Computed values

crystal & symmetry & system & theory & remark & result & experiment \\
\hline
Rb2CdGeSe4 & I-4 & +4.5% shear strain between [100] and [001] & TASK & - & theoretical band gap Eg 2.79 eV & - \\
B2NP & - & two-dimensional structure, at the lattice parameters of B2NAs & DFT (r2SCAN) & without LO-TO splitting & highest Γ-point phonon frequency 1151 cm^-1 & - \\
orthorhombic Ni2Ge3Si & Aem2 & under 6 GPa pressure & DFT (PBEsol) & - & theoretical band gap Eg 0.00 eV & - \\
orthorhombic La2CuN3 & Immm & - & MACE-MPA-0 (machine-learned potential) & - & modulus of rigidity (Hill average) 52.15 GPa; Young's modulus E in the Hill approximation 138.5 GPa; νH 0.328; isotropic aggregate VP 5.390 km/s; polycrystalline shear wave velocity 2.727 km/s; θD^el 368.0 K & - \\
Ti2P2O9 & P21/c & +1.6% uniaxial strain along [010] & DD-RSH-CAM & - & theoretical lowest direct bandgap 7.362 eV & - \\
rhombohedral InGa3Al3Sb7 & R3m & - & DFT (r2SCAN) & - & V/N 30.0 Å³ per atom & - \\
VMnFeGa & F-43m & - & rVV10 & - & V/N 12.1 Å³ per atom & - \\
tetragonal Hf2Zr6ON & I4/mmm & - & DFT (r2SCAN) & - & density of electronic states g(E) within roughly 0.4 eV on either side of the Fermi level 0.757 states/eV per atom & - \\
Na2InAlTe4 & I-4 & - & DFT (r2SCAN) & - & C13 20.93 GPa; C33 19.98 GPa; C44 12.21 GPa; νH 0.358; isotropic aggregate VP 2.820 km/s; polycrystalline shear wave velocity 1.327 km/s & - \\
tetragonal Cu6SbVTe8 & P-4m2 & - & DFT (r2SCAN) & - & V/N 25.4 Å³ per atom & - \\
B2 iron monoaluminide & - & - & WC & doubtful: it includes the strain energy of another functional's geometry & relative energy E_rel (reference: Pnma structure) -44.63 meV/atom & - \\
trigonal Ru7IrNi2 & P3m1 & - & DFT (PBEsol) & - & enthalpy of formation 0.05 eV atom⁻¹ & - \\
Ca2AuGaSe4 & I-42m & - & DFT (r2SCAN) & - & V/N 29.6 Å³ per atom & - \\
trigonal La6Mn2InGaS14 & P3 & FM ordering & DFT-LDA & - & largest atomic spin magnetic moment 4.548 Bohr magnetons & - \\
tetragonal TiRhPtZn & I-4m2 & - & DFT-LDA & doubtful: it includes the strain energy of another functional's geometry & enthalpy of formation -0.76 eV atom⁻¹ & - \\
rhombohedral In4NPSb2 & R3m & ε_biax = -3% in the (0001) plane & DFT-LDA & - & V/N 25.6 Å³ per atom & - \\
Mn4GaC2As & P-6m2 & no spin & DFT (r2SCAN) & - & density of electronic states g(E) within roughly 0.2 eV on either side of the Fermi level 0.980 states/eV per atom; ΔE vs. FM start 596.2 meV per Mn atom & - \\
monoclinic C2N4O4S3 & C2/c & under 1.5 GPa pressure & MACE-MPA-0+D3(BJ) (machine-learned potential) & - & V/N 14.5 Å³ per atom & C2N4O4S3 (C2/c) at ambient pressure: volume = 15.61 Å³/atom (293 K, diffraction) \\
hexagonal GdHgGa & P63/mmc & - & DFT (PBEsol) & - & D_calc 10.81 g cm⁻³; mean nearest-neighbour distance 2.844 Å; lattice constant a 4.612 Å; unit cell dimension c 7.132 Å; average distance from the Hg site to its 3 nearest neighbors 2.663 Å & - \\
monoclinic Sc3Au2Si4 & C2/m & - & DFT (r2SCAN) & - & D_calc 6.783 g cm⁻³; mean nearest-neighbour distance 2.516 Å; lattice constant a 10.13 Å; b-axis lattice constant 4.123 Å; unit cell dimension c 7.963 Å; interaxial angle β in the conventional cell 109.3 degrees & - \\
tetragonal Ni2AuCuIn8 & P422 & - & hybrid DFT (HSE06) & - & density of electronic states g(E) within roughly 0.4 eV on either side of the Fermi level 0.356 states/eV per atom & - \\
CaCuO2 & Cmmm & -3% biaxial strain in the (010) plane & HISS & - & V/N 11.0 Å³ per atom & - \\
trigonal MgMnTeO6 & P312 & under 8 GPa pressure & DFT (r2SCAN) & not the ground state & electron effective mass 1.06 m_0 & - \\
orthorhombic FeCoPtAu5 & Pmm2 & - & HSEsol & - & net magnetic moment μ 0.73 μB/atom & - \\
triclinic Na2H16SO12 & P-1 & ε_biax = +0.75% in the (001) plane & PET-OMat-S+D3(BJ) (machine-learned potential) & - & V/N 8.6 Å³ per atom & unstrained Na2H16SO12 (P-1): volume = 8.45 Å³/atom (293 K, diffraction) \\
Mo6AgSe8 Chevrel phase & - & - & DFT (r2SCAN) & - & enthalpy of formation -0.56 eV atom⁻¹ & - \\
cubic HfScIr2 & Fm-3m & - & hybrid DFT (HSE06) & - & density of electronic states g(E) within roughly 0.2 eV on either side of the Fermi level 0.664 states/eV per atom; Fermi velocity averaged over the Fermi surface 5.449 10⁵ m/s & - \\
rhombohedral Pd6Se & R-3m & +2% axial strain in the [1-100] direction & GFN1-xTB (tight binding) & - & V/N 15.7 Å³ per atom & - \\
monoclinic TiV3SSe7 & Pm & at the lattice parameters of TiMo3SSe7 & HSE06+D3(BJ) & - & largest atomic spin magnetic moment 1.288 Bohr magnetons & - \\
monoclinic Na2AlNiO4 & P2/m & - & PBEsol+SOC & not the ground state & net magnetic moment μ 0.00 μB/atom & - \\
rhombohedral IrAuF6 & R-3 & - & DFT-LDA & doubtful & V/N 12.1 Å³ per atom & - \\
tetragonal Ti4Mn3Pd & P4/mmm & -0.8% axial strain in the [110] direction & DFT (r2SCAN) & doubtful & net magnetic moment μ 0.16 μB/atom & - \\